Simulation summary

r2SCAN gives a MgTh(001) slab (P4/nmm) a surface energy of 0.81 J/m2.
r2SCAN gives Ge2TeS (R-3m) a formation energy of -0.03 eV/atom.
r2SCAN gives Zn₃MgO₄ (Pmn2₁) a shear modulus of 44 GPa and a Young's modulus of 119 GPa.
HSE06 gives InCo₄CuSe₈ (F4̄3m) a computed least direct gap of 1.60 eV.
r2SCAN gives Al₃CuEr₃Ge₂ (P6̄2m) a plasma energy in r2SCAN of 3.64 eV, a resistivity at 300 K of a square wire 8 nm wide in r2SCAN of 49.5 μΩ cm, a phonon-limited resistivity at 77 K by Ziman's formula in r2SCAN of 5.14 μΩ cm, a Drude lifetime of the electrons at 300 K in r2SCAN of 10.7 fs, a rise of the phonon-limited resistivity with temperature at 300 K in r2SCAN of 0.368 % per K and a ratio of the highest to the lowest resistivity by direction in r2SCAN of 1.34.
Boltzmann equation in r2SCAN gives Al₂BaSb₂O₇ (R32) a share of the lattice thermal conductivity that is tunnelling between modes at 300 K by the Boltzmann equation in r2SCAN of 6.20 %, a ratio of the best direction's lattice thermal conductivity to the worst's at 300 K by the Boltzmann equation in r2SCAN of 1.52, a lattice thermal conductivity in its worst direction at 300 K by the Boltzmann equation in r2SCAN of 2.09 W/(m K), a mean width of the phonons, as a share of their frequency, in r2SCAN at 300 K of 2.1 % and a mean lattice thermal conductivity at 300 K by the Boltzmann equation in r2SCAN of 2.82 W/(m K).
r2SCAN gives the (111) surface of Ta2GaSb3 (P-4m2) a surface energy of 1.08 J/m2.
HSE06 predicts that WHfLi₂O₆ (R3) has a lattice thermal conductivity along a at 300 K by the Boltzmann equation in HSE06 of 3.92 W/(m K), a lattice thermal conductivity along b at 300 K by the Boltzmann equation in HSE06 of 3.92 W/(m K), a lattice thermal conductivity along c at 300 K by the Boltzmann equation in HSE06 of 4.97 W/(m K), a free path beyond which half of the heat is carried at 300 K by the Boltzmann equation in HSE06 of 15.1 nm, a mean lattice thermal conductivity with one isotope of each element at 300 K by the Boltzmann equation in HSE06 of 4.29 W/(m K) and a share of the heat-carrying phonons' scattering that is by four-phonon collisions at 300 K by the Boltzmann equation in HSE06 of 8.1 %.
r2SCAN predicts that a LaRbSe₄(001) slab (P4/nbm) (remark: may be polar) has a surface energy of 0.73 J/m2.
r2SCAN+rVV10 predicts that a Zn₃Mg₂SeS₄(100) slab (I4̄m2) has a surface energy of 0.67 J/m2.
r2SCAN gives a CoFe₈(332) slab (I4/mmm) a surface energy of 2.68 J/m2.
perturbation theory (r2SCAN) gives Ag2HgSnTeS3 (P1) (temperature: 600, bands: hse06, carriers: holes, doping: 19) an electronic permittivity, as AMSET was given it of 9.4.
phonons at Γ and the response to a field (r2SCAN) predicts that Cu2ZnSiSe2S2 (C2) has a static permittivity, as AMSET was given it of 9.8 and a polar phonon's effective energy of 31 meV.
r2SCAN gives Pt₄Ir₅ (I4/mmm) a shear modulus of 139 GPa and a Young's modulus of 364 GPa.
Boltzmann equation in PET-MAD, on a structure that the potential relaxed and DFT didn't gives NbO₅As (P4/n) (temperature: 300) a share of the lattice thermal conductivity that is tunnelling between modes at 300 K by the Boltzmann equation in a learned potential of 3.10 %, a share of the heat-carrying phonons' scattering that is by four-phonon collisions at 300 K by the Boltzmann equation in a learned potential of 5.3 %, a free path beyond which half of the heat is carried at 300 K by the Boltzmann equation in a learned potential of 36.0 nm, a lattice thermal conductivity along a at 300 K by the Boltzmann equation in a learned potential of 10.97 W/(m K), a lattice thermal conductivity along b at 300 K by the Boltzmann equation in a learned potential of 10.97 W/(m K) and a lattice thermal conductivity along c at 300 K by the Boltzmann equation in a learned potential of 6.61 W/(m K).
Boltzmann equation in r2SCAN gives La₂GeS (I4₁/amd) a share of the lattice thermal conductivity that is tunnelling between modes at 300 K by the Boltzmann equation in r2SCAN of 1.45 % and a mean width of the phonons, as a share of their frequency, at 300 K by the Boltzmann equation in r2SCAN of 0.83 %.
r2SCAN+DMFT at 600 K with J = 1.1 eV and a fixed double counting, paramagnetic, from the conductivity under 0.5 eV gives Co₄Mn₃Ge (Im3̄m) (j: 1.1, double counting: fixed, bands: r2scan, kelvin: 600, wavelength: 5000) a plasma energy of the conductivity under 0.5 eV by DMFT of 3.54 eV.
r2SCAN predicts that a HgTi₂N(0001) slab (P6₃/mmc) has a work function of 4.05 eV.
HSE06 gives AgInSeS (Cc) a computed least direct gap of 1.22 eV.
r2SCAN+rVV10 predicts that the (010) surface of Ga5As3S3 (Cm) has a surface energy of 0.73 J/m2.
r2SCAN predicts that an IrLiF₆(011̄2) slab (R3̄) has an ionization potential of 7.74 eV.
r2SCAN predicts that InScN₂ (Pmc2₁) has a shear modulus of 48 GPa and a Young's modulus of 129 GPa.
r2SCAN gives Sn₂Cu₄Sr (I4/mcm) a volume of 18.5 Å³/atom.
r2SCAN gives ScTiSb (P4/nmm) a magnetic moment of 0.00 μB/atom.
r2SCAN gives a SnSi₃(113) slab (P4̄m2) a surface energy of 1.10 J/m2.
G0W0 from r2SCAN (with r2SCAN's spin-orbit coupling added) gives In₄ZnP₄S (R3m) a computed least direct gap by G0W0 with spin-orbit coupling of 1.37 eV and a computed excess of the least direct gap over the band gap by G0W0 with spin-orbit coupling of 0.00 eV.
r2SCAN predicts that Mn₂ErGe₂ (I4/mmm) has a density of 7.91 g/cm³, an energy above competing phases of -39 meV/atom and a states at Fermi level of 0.51 per eV per atom.
When BaMg2Bi2 (P-3m1) is measured, the density is 5.95 g/cm³ (Al2CaSi2 type, X-ray density). r2SCAN+rVV10 predicts that BaMg2Bi2 (P-3m1) has a density of 5.93 g/cm³, an energy above competing phases of -98 meV/atom and a cohesive energy of 2.98 eV/atom.
r2SCAN predicts that AlMnSm₃S₇ (P6₃) (remark: 4f moments left out) has a largest atomic moment of 4.20 μB, a magnetisation of 0.00 T and a lead of parallel spins over the best other order of -92 meV per magnetic atom.
HSE06 predicts that La₅Si₃O₁₃ (P6₃/m) has a computed band gap of 0.47 eV.
r2SCAN predicts that the (112) surface of Ba2OTe (P4/nmm) (remark: perhaps lowered by a distortion) has a surface energy of 0.28 J/m2.
As measured, Ga2Au3Rb (Pnma) has a volume of 21.82 Å³/atom (293 K, diffraction). r2SCAN predicts that Ga₂Au₃Rb (Pnma) has a volume of 22.2 Å³/atom.